Calculated properties

Within DFT (PBEsol), tetragonal SnPbS2 (space group #123) is found to have a bulk modulus of 62 GPa. Within optB88-vdW, the (010) surface of orthorhombic Nb3CN2 (space group #71) (4.4 Å thin film) is found to have a density of states within about 0.2 eV of the Fermi energy of 0.591 states/eV per atom. Within r²SCAN+D3(BJ), a neutral Sb vacancy (site 3 of 3) in BiSb3Te6 (space group Cm) (30-atom cell) is found to have an average outward displacement of the defect's nearest neighbors of 0.040 Å and a maximum atomic displacement in the host lattice of 0.759 Å. Within r²SCAN+rVV10, YTaO4 (space group P21) is found to have an average electron effective mass of 1.36 m_e. Within DFT (PBE), the (0001) surface of hexagonal Pt2Si3 (space group #194) (12.1 Å thin film) is found to have an E_vac − E_F of 4.34 eV. Within DFT (PBEsol), orthorhombic Al2Cu (space group #47) is found to have a density of states within about 0.4 eV of the Fermi energy of 0.330 states/eV per atom. Within DFT (PBEsol), the (100) surface of orthorhombic CaAg (space group #63) (4.0 Å thin film) is found to have a mean nearest-neighbour distance of 2.892 Å, a film thickness measured between the outermost atomic centers of 2.238 Å and a minimum interatomic distance of 2.761 Å. Within MACE-MPA-0+D3(BJ) (machine-learned potential), monoclinic SnHfSiO6 (space group #3) is found to have an ω_max(Γ) of the simulation cell of 970.7 cm⁻¹. Experiment gives Mg0.5Zn0.5O (alloy) a band gap of 4.5 eV (film, metastable solid solution). A Mn-for-Zn substitution in rhombohedral ordered Mg0.5Zn0.5O (space group #160) (1 out of 7) was studied in HSE03 (remark: doubtful), where its theoretical maximum gap around the Fermi energy equals 2.129 eV. Ti2CN (space group C2/m) was studied in PET-OMat-S (machine-learned potential), where its mean atomic volume equals 9.9 Å³ per atom. A neutral Br monovacancy in tetragonal antimony oxybromide (space group #129) (supercell size: 24 atoms) was studied in r²SCANh (remark: doubtful: the k-mesh, or the interpolation on it, may be too coarse), where its theoretical maximum gap around the Fermi energy equals 1.916 eV, its total spin magnetic moment of the cell equals 0.250 Bohr magnetons and its largest atomic spin magnetic moment equals 0.016 Bohr magnetons. Within RPBE, the (100) surface of orthorhombic ordered Zr0.5Ti0.5O2 (space group #51) (7.8 Å thin film) is found to have an EA of 4.09 eV. Co substituting for Ni in Li4NiHg2Sn (space group R3m) (1 in 4) was studied in DFT (PBEsol), where its density of states within about 0.4 eV of the Fermi energy equals 0.395 states/eV per atom, its spin polarisation in the vicinity of the Fermi level equals -8.17 %, its total spin magnetic moment of the cell equals 0.734 Bohr magnetons and its largest atomic spin magnetic moment equals 0.718 Bohr magnetons. monoclinic Zn2HfSnO6 (space group #14) was studied in MACE-MPA-0 (machine-learned potential), where its mean atomic volume equals 11.5 Å³ per atom. The (10-10) surface of Mg5Au (space group R32) (7.7 Å film) was studied in PET-MAD-S 1.6 (machine-learned potential), where its γ_surf equals 0.71 J/m^2. Within TPSS, a neutral native Ru interstitial in orthorhombic Co2NiRuSi8 (space group #69) (supercell size: 24 atoms) is found to have a density of states within about 0.4 eV of the Fermi energy of 0.335 states/eV per atom. The (11-20) surface of CdZnSeTe (space group R3m) (15.3 Å film) was studied in Stillinger-Weber (force field), where its γ_surf equals 0.75 J/m^2. An O-for-C substitution in Nb2CP MAX phase (1 out of 8) was studied in r2SCAN meta-GGA, where its density of states within about 0.4 eV of the Fermi energy equals 0.390 states/eV per atom. Au substituting for Zn in Mg2ZnS3 (space group Immm) (1 in 5) was studied in revPBE+D3 (remark: doubtful), where its total spin magnetic moment of the cell equals 0.000 Bohr magnetons and its largest atomic spin magnetic moment equals 0.000 Bohr magnetons. Within rev-vdW-DF2, a neutral Fe interstitial in FeI2 (space group P-3m1) (24-atom cell) is found to have a density of states within about 0.4 eV of the Fermi energy of 0.904 states/eV per atom, a spin polarisation in the vicinity of the Fermi level of -28.29 %, a total spin magnetic moment of the cell of 5.249 Bohr magnetons and a largest atomic spin magnetic moment of 3.302 Bohr magnetons. Within PW91, the (001) surface of orthorhombic titanium monoselenide (space group #62) (15.7 Å thin film) is found to have a density of states within about 0.2 eV of the Fermi energy of 0.934 states/eV per atom. The (11-20) surface of rhombohedral Ca2NI (space group #166) (3.8 Å thin film) was studied in HSE06@PBE, where its theoretical minimum direct energy gap equals 2.286 eV. Within non-SCC DFTB+LJ (tight binding), a sheet of 3R-MoS2 (space group R3m) (2 layers) is found to have a m_h* (harmonic average over directions) of 0.674 m_e. Experiment gives MgGeO3 (Pbca) an optical gap of 5.68 eV (polycrystal, 295 K, diffuse reflectance). MgGeO3 (space group C2/m) was studied in HSE06 hybrid DFT, where its theoretical maximum gap around the Fermi energy equals 4.718 eV and its theoretical ε(lowest unoccupied) − ε(highest occupied) equals 4.718 eV.